Calculated properties

DD-RSH-CAM gives LuScB2O6 (space group R-3) (on the lattice of LuAlB2O6) a computed direct band gap of 9.540 eV.
When unstrained ZnO (wurtzite, P63mc) is measured, the band gap is 3.2 eV. AM05 gives wurtzite zinc oxide (-2.25% biaxial strain in the (10-10) plane) a computed direct band gap of 0.789 eV.
SCAN predicts that KScS2 (space group P-3m1) has a computed direct band gap of 2.692 eV.
LDA predicts that AlBN2 (space group R3m) (at 6 GPa) has a computed direct band gap of 3.785 eV.
mBEEF predicts that CsRb2MgBr5 (space group Immm) has a computed direct band gap of 4.686 eV.
M05-2X predicts that Zr4Fe2Pd2Bi3Sb (space group C2) has a computed direct band gap of 3.172 eV.
In experiments on unstrained NaNbO3 (Pbcm), the smallest direct gap is 4.45 eV (295 K, spectroscopic ellipsometry). HSE06 predicts that ilmenite-type sodium niobate (space group R-3) (+2% biaxial strain in the (0001) plane, other dimensions held) has a computed direct band gap of 5.523 eV.
HSE06 predicts that Cd5OTe4 (space group I-4m2) has a computed direct band gap of 1.206 eV.